First-principles data

DD-r2SCANH run on hexagonal RbLiCrO4 [P63, #173], lithium-site platinum, 1 out of 6 finished: computed widest band gap in the vicinity of the Fermi level = 4.591 eV, computed E_LUMO − E_HOMO = 4.591 eV, net μ_spin per cell = 1 Bohr magnetons, maximum site-projected spin moment = 0.946 Bohr magnetons
BLYP run on ZrTiS2Se2, sheet (remark: doubtful) finished: WF = 5.08 eV
r2SCAN50 run on rhombohedral PdPbF6 [R-3m, #166], palladium-site chromium, 1 out of 4 finished: computed E_LUMO − E_HOMO = 4.876 eV, net μ_spin per cell = 2 Bohr magnetons, maximum site-projected spin moment = 2.050 Bohr magnetons
PET-OMat-S (machine-learned potential) run on rhombohedral InBiO2 [R-3m, #166], indium-site lead, 1 out of 7 finished: substitutional energy = 1.28 eV
BEEF-vdW run on MoIr3 [P63/mmc], Sb substituting for Mo, 1 in 6 finished: near-Fermi-level density of states (DOS, window half-width ≈ 0.4 eV) = 0.664 states/eV per atom
LDA run on tetragonal TaMo(100) surface [P4/nmm, #129], 9.6 Å slab finished: computed energy band gap = 0.00 eV
PBEsol run on orthorhombic Ca2VO3 [Immm, #71], neutral missing calcium atom, relative to the pure elements, supercell of 36 atoms finished: formation energy E_f = 2.52 eV
r2SCAN run on orthorhombic Sc4CP2(010) surface [Pbam, #55], 5.2 Å slab finished: γ_surf = 1.74 J/m^2
PBEsol run on triclinic YSeS [P1, #1] finished: computed energy band gap = 1.53 eV
LDA run on hexagonal Ca2Zn3Al(10-10) surface [P63/mmc, #194], 14.5 Å slab finished: WF = 1.90 eV
r2SCAN run on orthorhombic Sr5InGe2 [Fmmm, #69], neutral missing strontium atom (14-fold site), relative to the pure elements, supercell of 32 atoms finished: formation energy E_f = 1.53 eV
PBEsol run on rhombohedral AuIn4Sb [R-3m, #166] finished: near-Fermi-level density of states (DOS, window half-width ≈ 0.2 eV) = 0.415 states/eV per atom
MACE-MPA-0 (machine-learned potential) run on orthorhombic monocalcium silicate [Cmcm, #63] finished: volume = 9.7 Å³ per atom [experimental value: CaSiO3 (P-1): volume = 13.36 Å³/atom (diffraction)]
r2SCAN run on tetragonal Hf2RuGe2(100) surface [P4/mbm, #127], 9.6 Å slab finished: γ_surf = 2.05 J/m^2
PET-OMat-S (machine-learned potential) run on Mg3YZn3 [P63/m], (0001) surface, 4.5 Å film finished: γ_surf = 0.78 J/m^2
HSE06 run on rhombohedral SrHfP2(11-20) surface [R3m, #160], 5.7 Å slab (remark: doubtful: it includes the strain energy of another functional's geometry) finished: γ_surf = 1.16 J/m^2